Calculated properties

SevenNet-l3i5 (machine-learned potential) gives GaO₇VY₂ (space group Cm) (remark: without LO-TO splitting) a top zone-centre optical mode of 912 cm-1. DFT-PBEsol gives Ge₃Si₂Sn (space group I4̄m2) (biaxial ε∥ = +2%, (001) plane) (remark: without LO-TO splitting) a top zone-centre optical mode of 369 cm-1. AM05 gives Cu₂O (space group Pn3̄m) (biaxial ε∥ = +2.4%, (001) plane) (remark: without LO-TO splitting) a top zone-centre optical mode of 648 cm-1. When unstrained Cu2O (cuprite, Pn-3m) is measured, the highest zone-centre phonon is 605 cm⁻¹ (single crystal, infrared reflectance with Kramers-Kronig transformation). DFT-PBEsol predicts that GeSi₂ (space group P3̄m1) (biaxial ε∥ = -2%, (0001) plane) (remark: without LO-TO splitting) has a top zone-centre optical mode of 502 cm-1. MACE-MPA-0+D3(BJ) (machine-learned potential) predicts that CdAgPO4 (space group Cmcm) (remark: without LO-TO splitting) has a top zone-centre optical mode of 1006 cm-1. DFT-PBEsol gives ordered CdS₀.₅Te₀.₅ (space group P3m1) (remark: without LO-TO splitting) a top zone-centre optical mode of 260 cm-1. DFT-PBEsol predicts that Tl3AsS3 (space group R3m) (-2% biaxial strain in the (11-20) plane) (remark: without LO-TO splitting) has a top zone-centre optical mode of 343 cm-1. As measured, unstrained Tl3AsS3 (R3m) has a highest zone-centre phonon of 357 cm⁻¹ (powder, 77 K, infrared absorption). PET-OMAD-S (machine-learned potential) predicts that HfTaC2 (space group P4/mmm) (at 20 GPa) (remark: without LO-TO splitting) has a top zone-centre optical mode of 697 cm-1. DFT-PBE gives Al₂BIn₃N₆ (space group P31m) (ε = +1% along [0001], all other strain components zero) (remark: without LO-TO splitting) a top zone-centre optical mode of 865 cm-1. SevenNet-l3i5 (machine-learned potential) predicts that Pb2ScNbO6 (space group P4/mmm) (remark: without LO-TO splitting) has a top zone-centre optical mode of 713 cm-1. DFT-r2SCAN gives ordered Ge₀.₅Si₀.₅O₂ (space group P2) (remark: without LO-TO splitting) a top zone-centre optical mode of 1123 cm-1. AM05 gives In₂O (space group Pn3̄m) (remark: without LO-TO splitting) a top zone-centre optical mode of 319 cm-1. MACE-MPA-0+D3(BJ) (machine-learned potential) predicts that Ga2TeSe (space group R3m) (-1.5% biaxial strain in the (0001) plane) (remark: without LO-TO splitting) has a top zone-centre optical mode of 271 cm-1. DFT-PBEsol predicts that BaHScSi (space group P6̄m2) (remark: without LO-TO splitting) has a top zone-centre optical mode of 755 cm-1. SevenNet-l3i5 (machine-learned potential) gives FeO₆Sr₂Ta (space group P4/mmm) (remark: without LO-TO splitting) a top zone-centre optical mode of 726 cm-1. PET-OMat-S (machine-learned potential) predicts that C₃Ge₅ (space group P4̄3m) (remark: without LO-TO splitting) has a top zone-centre optical mode of 594 cm-1.